When TlTaS₃ (Pnma) (on the r2SCAN structure) is calculated with HISS, the theoretical bandgap energy is 1.32 eV. When it is measured, the band gap is 0.78 eV (chain structure of edge-sharing double octahedra, powder, optical measurement).

When tetragonal RbH₂PO₄ is calculated with PBEsol, the theoretical bandgap energy is 5.55 eV.

We ran G0W0 from HSE06 on monoclinic GaTe (C2/m) (on the r2SCAN+rVV10 structure) and found that its theoretical bandgap energy is 2.05 eV. Experiment gives it a band gap of 1.8 eV (layered, 0 K).

We ran SCAN on AgTaO₃ (R3c) and found that its theoretical bandgap energy is 2.46 eV.

We ran evGW0 on Cs3Sb2I9 (P-3m1) (on the r2SCAN+rVV10 structure) and found that its theoretical bandgap energy is 2.51 eV. In experiments on it, the band gap is 2.04 eV (2D layered, approximate).

When Pb₂O₃ (P2₁/c) is calculated with RPBE, the theoretical bandgap energy is 1.00 eV.

We ran DD-r2SCANH with spin-orbit coupling on Pb₃(B₃O₇)(NO₃) (Pnma) (on the r2SCAN structure) and found that its theoretical bandgap energy is 5.56 eV.

We ran rVV10 on ErPdSb (F-43m) (remark: 4f levels left out) and found that its theoretical bandgap energy is 0.19 eV. Experiment gives it a band gap of 0.28 eV (polycrystal, Arrhenius slope of high-temperature resistivity).